PET-OMAD-S (machine-learned potential) gives BP [Fm-3m] a formation energy of 0.49 eV/atom. In experiments on BP (F-43m), the formation enthalpy is -115.5 kJ/mol, or -0.5984 eV/atom (298 K, fluorine combustion calorimetry).

hybrid DFT (HSE06) predicts that La2Ni3Si [P-6m2] has a theoretical bandgap of 0.00 eV.

DFT (LDA) predicts that Cu2Al2S2TeSe [P1] has a formation energy of -0.64 eV/atom.

EAM (force field) gives Ag3Al5 [P-6m2] a bulk modulus of 101 GPa.